{"compound": "2H-WSe2", "space_group": "P6_3/mmc, #194", "system": "uniaxial strain ε = -1.5% along [0001]", "method": "DFT-LDA", "calculated minimum vertical band gap [eV]": 1.587, "experiment": "unstrained WSe2 (P63/mmc): smallest direct gap 1.62 eV (spectroscopic ellipsometry)"}
{"compound": "AlGa3O6", "space_group": "Cm, #8", "system": "+3% equibiaxial strain in (001)", "method": "GW (G0W0@PBE)", "calculated minimum vertical band gap [eV]": 4.242, "experiment": "Al0.5Ga1.5O3 (alloy, monoclinic beta, C2/m): band gap 5.15 eV (film, XPS energy loss onset)"}
{"compound": "NaCuBr2", "space_group": "R-3m", "method": "HSE06 hybrid DFT", "calculated minimum vertical band gap [eV]": 3.122}
{"compound": "Al5P4As", "space_group": "R3m, #160", "method": "B3LYP", "calculated minimum vertical band gap [eV]": 3.575}
{"compound": "cubic BaZrO3", "space_group": "Pm-3m", "system": "+2.4% biaxial strain in the (110) plane", "method": "rSCAN", "calculated minimum vertical band gap [eV]": 3.640, "experiment": "unstrained BaZrO3 (cubic perovskite, Pm-3m): smallest direct gap 5.3 eV (Gamma-Gamma)"}
{"compound": "In3P2As", "space_group": "Imm2", "method": "r2SCAN+D3(BJ)", "calculated minimum vertical band gap [eV]": 0.728}
{"compound": "Ge4STe3", "space_group": "Pm, #6", "system": "+2.25% equibiaxial strain in (001)", "method": "rev-vdW-DF2", "calculated minimum vertical band gap [eV]": 0.448}
{"compound": "anatase HfO2", "space_group": "I41/amd", "method": "PW91", "calculated minimum vertical band gap [eV]": 4.647, "experiment": "HfO2 (monoclinic, P21/c): smallest direct gap 5.61 eV (powder, 300 K, diffuse reflectance)"}